DFT results

[r2SCAN] Ni3Zn4 in P63/m, No. 176: magnetization M = 0.0 Bohr magnetons per atom
[r2SCAN] Mn5Co6Al in Cmmm, No. 65: magnetization M = 1.7 Bohr magnetons per atom
[r2SCAN] half-Heusler ScAuSn in F-43m: magnetization M = 0.0 Bohr magnetons per atom
[r2SCAN] Pd3CuH2 in Cmmm: magnetization M = 0.0 Bohr magnetons per atom
[r2SCAN] Ta6Si5 in Ibam, No. 72: magnetization M = 0.0 Bohr magnetons per atom
[r2SCAN] LaPt2 in Cmmm: magnetization M = 0.0 Bohr magnetons per atom
[r2SCAN] cubic SrCoO3: magnetization M = 0.6 Bohr magnetons per atom; vs experimental value: net moment 0.5 μB/atom (on a bulk sample)
[r²SCAN+rVV10] C4H6O2S2 in P-1: magnetization M = 0.0 Bohr magnetons per atom
[r2SCAN] KMgBO3 in P213, No. 198: magnetization M = 0.0 Bohr magnetons per atom
[optB86b-vdW] HfHg in P4/nmm: magnetization M = 0.0 Bohr magnetons per atom
[r2SCAN] Tb3CuSnS7 in P63, No. 173 (remark: 4f moments left out): magnetization M = 0.0 Bohr magnetons per atom
[r2SCAN] Ba2OBr2 in Ibam, No. 72: magnetization M = 0.0 Bohr magnetons per atom
[r²SCAN+U] ZnCoFe4O8 in F-43m, No. 216: magnetization M = 1.2 Bohr magnetons per atom; vs experimental value: Co0.5Zn0.5Fe2O4 (alloy, Fd-3m): saturation moment per atom 0.8286 μB (nanostructure, 4 K, VSM to 10 T)
[r2SCAN] K2LiMnH6 in Fm-3m, No. 225: magnetization M = 0.2 Bohr magnetons per atom
[r2SCAN] Ti3TaC2 in R-3m, No. 166: magnetization M = 0.0 Bohr magnetons per atom
[r2SCAN] PbY2F8 in C2/m, No. 12: magnetization M = 0.0 Bohr magnetons per atom
[r2SCAN] h-YInO3: magnetization M = 0.0 Bohr magnetons per atom
[r2SCAN] TaFeSi2 in Pbam, No. 55: magnetization M = 0.0 Bohr magnetons per atom
[HSE06] MnV2O5 in Cmcm, No. 63: magnetization M = 0.0 Bohr magnetons per atom
[r2SCAN] Mo2O3 in R-3c: magnetization M = 0.0 Bohr magnetons per atom
[r²SCAN+rVV10] Li4SnSe4 in Pnma, No. 62: magnetization M = 0.0 Bohr magnetons per atom
[r2SCAN] MnSn2O6 in P42/mnm, No. 136: magnetization M = 0.3 Bohr magnetons per atom
[r2SCAN] La11V12O36 in P1: magnetization M = 0.0 Bohr magnetons per atom
[r2SCAN] MgAl2O4 spinel in Fd-3m, No. 227: magnetization M = 0.0 Bohr magnetons per atom